Computed values

compound  space group  system  method  mean atomic volume [Å3/atom]  experimental value
ZrNbSi  P-62m  -  SevenNet-l3i5 (machine-learned potential)  18.2  -
strontium aluminate (SrAl2O4)  Ama2  -  HSE06 hybrid DFT  13.9  SrAl2O4 (P21): volume = 13.71 Å³/atom (diffraction)
chalcopyrite CdSnAs2  I-42d  -1% uniaxial strain along [100]  MACE-MPA-0 (machine-learned potential)  29.3  -
AuCuZn4  C2/m  -  PET-OMAD-S (machine-learned potential)  13.8  -
Ag3SF2  Immm  -  DFT (PBEsol)  15.5  -
NdAlSi2  P-3m1  +1.6% biaxial strain in the (0001) plane  HISS  20.9  -
K5BiO5  C2/m  -  r2SCAN meta-GGA  18.9  -
InGa4P2N2Sb  Cm  at 2.5 GPa  r2SCAN meta-GGA  18.1  -
Sb2AsS2  C2/m  +2.25% biaxial strain in the (001) plane  rVV10  26.3  unstrained Sb2AsS2 (C2/m): volume = 24.04 Å³/atom (diffraction)
FeAuSb4  P2/m  -1.5% biaxial strain in the (001) plane  DFT (PBEsol)  21.9  -
TaRuCu4  F-43m  -  DFT (PBEsol)  12.4  -
hcp argon  -  -  DFT-LDA  30.0  -